Computed values

Calculations on Cl2Cs2K2PdTe2 [Pbam] with r²SCAN+rVV10 yield a theoretical minimum direct band gap of 1.46 eV.
Calculations on N6Pb2Sr7Ta2 [C2] with DFT (r2SCAN) yield a theoretical minimum direct band gap of 0.56 eV and a theoretical fundamental gap including spin–orbit effects of 0.43 eV.
Calculations on InGaAs2 [I-42d] with hybrid DFT (HSE06) yield a theoretical minimum direct band gap of 0.76 eV, a theoretical fundamental gap including spin–orbit effects of 0.64 eV, a ρ of 5.44 g cm⁻³ and a decomposition energy ΔEd (compound minus competing phases) of 9 meV per atom. Experiment gives Ga0.5In0.5As (alloy, F-43m) a band gap of 0.72 eV (polycrystal, 300 K, direct, n = 5e16 to 2.5e18 cm-3, photoconductivity).
Calculations on Al11Cs3O18 [P-3m1] with hybrid DFT (HSE06) yield a theoretical minimum direct band gap of 5.66 eV.
Calculations on AsCa2Mg4P3 [P-3m1] with hybrid DFT (HSE06) yield a theoretical minimum direct band gap of 2.00 eV and a theoretical fundamental gap including spin–orbit effects of 1.98 eV.
With hybrid DFT (HSE06), we obtain for Chevrel-phase MgMo3Se4 [P-1] a theoretical minimum direct band gap of 1.81 eV and a theoretical fundamental gap including spin–orbit effects of 1.73 eV.
With hybrid DFT (HSE06), we obtain for Cs2Cu3GaS4 [Ibam] a theoretical minimum direct band gap of 2.77 eV and a theoretical fundamental gap including spin–orbit effects of 2.76 eV.
Calculations on A-type dysprosium sesquioxide with hybrid DFT (HSE06) (remark: 4f levels left out) yield a theoretical minimum direct band gap of 6.03 eV. When Dy2O3 (Ia-3) is measured, the band gap is 5.0 eV.
With PBE0, we obtain for Ba4O(O2)3 [P4mm] a theoretical minimum direct band gap of 4.41 eV, a ρ of 5.60 g cm⁻³ and a decomposition energy ΔEd (compound minus competing phases) of 0 meV per atom.
Calculations on GeO6Sn2 [P321] with hybrid DFT (HSE06) yield a theoretical minimum direct band gap of 3.37 eV and a theoretical fundamental gap including spin–orbit effects of 3.37 eV.
With hybrid DFT (HSE06), we obtain for stishovite (silicon(IV) oxide) a theoretical minimum direct band gap of 7.65 eV. Experiment gives it an optical gap of 8.75 eV (single crystal, 290 K, optical absorption threshold).
Calculations on GeO4Ti [Cmcm] with hybrid DFT (HSE06) yield a theoretical minimum direct band gap of 3.50 eV, a ρ of 4.39 g cm⁻³ and a decomposition energy ΔEd (compound minus competing phases) of 132 meV per atom.